Simulation summary

Crystal & Symmetry & expt. & Theory & Formation energy per atom [eV/atom] \\
\hline
monoclinic Sc6CS3 & P21/c & - & r²SCAN & -1.37 \\
triclinic AgMn(PO4)2 & P-1 & - & r²SCAN+U & -1.86 \\
beta-Li3BN2 & - & Li3BN2 (P42/mnm): formation enthalpy = -534.5 kJ/mol (high-temperature oxide melt drop solution calorimetry) & r²SCAN & -0.96 \\
CaLa2In2 & P4/mbm & - & r²SCAN & -0.56 \\
triclinic Li5Fe3Sn2O10 & P-1 & - & r²SCAN+U & -1.94 \\
monoclinic Ta2W & C2/m & - & r²SCAN & -0.06 \\
orthorhombic TiIr & Amm2 & - & r²SCAN & -0.92 \\
tetragonal La2MnAuC & P4/mmm & - & r²SCAN & -0.47 \\
orthorhombic Zn2Ti2SnO7 & Cmc21 & - & r²SCAN & -2.34 \\
tetragonal TaVSn & I4mm & - & r²SCAN & -0.03 \\
monoclinic Ca3Ir2As4 & C2/m & - & r²SCAN & -0.88 \\
hexagonal Ta2SiC & P63/mmc & - & r²SCAN & -0.57 \\
monoclinic Pb2Cu(AsO4)2 & C2/m & - & r²SCAN+U & -1.41 \\
monoclinic C2H6Cl4STe & P21/c & - & r²SCAN+rVV10 & -0.43 \\
monoclinic IrHCl6 & C2/m & - & r²SCAN+rVV10 & -0.56 \\
monoclinic C11H14N2O4 & P21 & - & r²SCAN+rVV10 & -0.33 \\
LuCrO2 & P2/c & - & r²SCAN+U & -2.74 \\
monoclinic Ca2PuZrN4 & P2/m & - & r²SCAN & -1.60 \\
rhombohedral YSc2MgGa4 & R-3m & - & r²SCAN & -0.51 \\
K2GdF5 & Pnma & - & r²SCAN & -3.72 \\
PuTiF6 & P-1 & - & r²SCAN+U & -3.86 \\
monoclinic ordered Na1.5Li0.5PaS3 & C2/m & - & r²SCAN & -1.75 \\
ilvaite (CaFe3Si2O8(OH)) & Pnma & - & r²SCAN+U & -2.40 \\
Sc2At3 & C2/m & - & r²SCAN+rVV10 & -0.93 \\
rhombohedral CaSc3Pd8 & R3m & - & r²SCAN & -0.67 \\
Mn3V2O8 & I-4 & - & r²SCAN+U & -2.29 \\
tetragonal Co4AuAl5 & P4/mmm & - & r²SCAN & -0.47 \\
CsAgSiO3 & C2/m & - & r²SCAN & -2.00 \\
orthorhombic Y6Fe & Pnma & - & r²SCAN & 0.12 \\
tetragonal LaNi4Ge2 & I4/mcm & - & r²SCAN & -0.46 \\
hexagonal La3BeInS7 & P63 & - & r²SCAN & -1.87 \\
Cu3FeSe4 & Pmn21 & - & r²SCAN & -0.27 \\